Calculations on tetragonal CuI (cuprous iodide) (P4/nmm, no. 129) with r2SCAN+rVV10 yield a formation energy of -0.2 eV per atom. In the lab, CuI (F-43m) shows a formation enthalpy of -67.8 kJ/mol, or -0.351 eV/atom (298.15 K).
With a calculation of effective masses (r2SCAN on HSE06's structure, without spin-orbit coupling), we obtain for rhombohedral Li8SnO6 (octalithium stannate) (R-3, no. 148) a mean hole mass of 3.04 mₑ, a density-of-states mass of the electrons of 0.62 mₑ, an electron mass in the lightest direction of 0.57 mₑ, an electron mass in the heaviest direction of 0.67 mₑ, an electrons' distance to the next band at their edge of 3.70 eV and a density-of-states mass of the holes of 11.06 mₑ.
Calculations on orthorhombic TlPb2Nb3O10 (Pmc21, no. 26) with G0W0@r2SCAN, before the exciton yield a calculated band gap by G0W0, before the exciton of 3.19 eV.
Calculations on rhombohedral CuSH (R3m, no. 160) with r2SCAN+rVV10 yield a density of 3.86 g/cm³, an energy above competing phases of 84 meV/atom and a cohesive energy of 3.30 eV/atom.
With derived from perturbation theory for the dielectric response (r2SCAN), we obtain for monoclinic AuSc2GeTe5 (P2/m, no. 10) a largest principal refractive index of 4.13 and a mean Born charge of Ge of 4.43 e.
With r2SCAN, we obtain for Ta2Nb3S2 (I4/mmm) a magnetic moment of 0.0 μB per atom.
With r2SCAN+rVV10, we obtain for monoclinic PtBrCl2 (C2/m, no. 12) a magnetic moment of 0.0 μB per atom.
With r2SCAN, we obtain for monoclinic Zr3F11 (C2, no. 5) a volume of 13 Å³ per atom.
With a calculation of effective masses (r2SCAN on HSE06+D3's structure, without spin-orbit coupling), we obtain for tetragonal SrCaS4 (I422, no. 97) a hole mass in the lightest direction of 0.36 mₑ, a hole mass in the heaviest direction of 2.01 mₑ, a holes' distance to the next band at their edge of 1.35 eV, an electrons' least distance to the next band, among the states near their edge of 0.50 eV and a holes' least distance to the next band, among the states near their edge of 1.23 eV.
With r2SCAN+rVV10, averaged at 300 K, we obtain for trigonal AlGe2Se (P-3m1, no. 164) a mean hole mass of 0.44 mₑ.
Calculations on cubic RbInH3 (Pm-3m, no. 221) with PBEsol yield a magnetic moment of 0.0 μB per atom.
Calculations on cubic Li2IrSb (F-43m, no. 216) with r2SCAN+rVV10 yield a magnetic moment of 0.0 μB per atom.
With r2SCAN, we obtain for rhombohedral AgTi2(AsO4)3 (R-3c, no. 167) a magnetic moment of 0.0 μB per atom.
Calculations on KNaTe (Pnma) with a learned potential, at 300 K with vibrations, on a structure that the potential relaxed and DFT didn't yield a volume at 300 K with vibrations by a learned potential of 33.83 Å³ per atom. In the lab, it shows a volume of 33.78 Å³/atom (diffraction).
With HSE06, we obtain for monoclinic Sc2OSI2 (P21/m, no. 11) a calculated least direct gap of 2.81 eV.
Calculations on KCu6Se6 (Fmmm) (wavelength: 633, thickness: 10) with r2SCAN yield a contrast of the reflectance between polarisations at 633 nm of 14 points.
Calculations on LaCuOS (P4/nmm) with r2SCAN, of the electrons alone, at long wavelengths yield a refractive index of 2.582 and a birefringence of 0.199.
Calculations on WC-type NbN (P-6m2) with PBEsol yield a product of λ and the phonons' mean square energy of 269 meV² and a logarithmic mean energy of the phonons that couple of 37.3 meV.
Calculations on Sc2UO5F2 (Cmmm) with r2SCAN yield a static dielectric constant of 13.
Calculations on LiCaSb (P-62m) with r2SCAN yield a volume of 25 Å³ per atom.
Calculations on BiSBr (Pmmn) with HSE06+D3 yield a calculated least direct gap of 2.15 eV, a density of 6.11 g/cm³ and an energy above competing phases of 79 meV/atom. Experiment gives BiSBr (Pnma) a smallest direct gap of 1.97 eV (nanostructure, diffuse reflectance) and a density of 6.83 g/cm³ (298 K, X-ray).
Calculations on orthorhombic Ca2NiO4 (Pbam, no. 55) with r2SCAN+U yield a volume of 12 Å³ per atom.
Calculations on rhombohedral LiAu3Te2 (R-3m, no. 166) with r2SCAN+rVV10 yield a density of 8.42 g/cm³, an energy above competing phases of 185 meV/atom and a cohesive energy of 3.16 eV/atom.
With r2SCAN, we obtain for orthorhombic SnCN2 (Pna21, no. 33) a formation energy of 0.1 eV per atom.
Calculations on PbCd5Ti7O20 (P1) with LDA yield a volume of 11 Å³ per atom.
Calculations on monoclinic LuO(OH)·H2O (P21, no. 4) with r2SCAN+D4 yield a formation energy of -2.1 eV per atom.
With r2SCAN, we obtain for CaPb2O3 (Immm) an electronic permittivity of 7.94, a lowest optical vibration of -234 cm⁻¹ and a highest vibration at Γ, with the longitudinal shift of 436 cm⁻¹.
Calculations on scheelite-type yttrium vanadate with r2SCAN yield a volume of 12 Å³ per atom. Measurements on YVO4 (I41/amd) find a volume of 13.28 Å³/atom (diffraction).
Calculations on rhombohedral Rb2Ti3O7 (R-3m, no. 166) with PBEsol yield a density of 3.52 g/cm³.
With r2SCAN, we obtain for B2 PdAl (Pm-3m) (remark: metallic, and in good metals electrons carry most of the heat) an electronic thermal conductivity by Wiedemann Franz at 300 K (PBEsol) of 92.00 W/(m K), a Debye mean of the sound speeds of 3.06 km/s, a highest sound speed in any direction of 6.16 km/s, a lowest sound speed in any direction of 2.00 km/s, an acoustic impedance of a polycrystal of 44.3 MRayl and a least lattice thermal conductivity at 300 K by Cahill's model of 0.94 W/(m K).
Calculations on orthorhombic OsSbAs (Pmn21, no. 31) with r2SCAN yield a volume of 19 Å³ per atom.
With r2SCAN, we obtain for triclinic Ga4Si3O8 (P-1, no. 2) a formation energy of -2.1 eV per atom.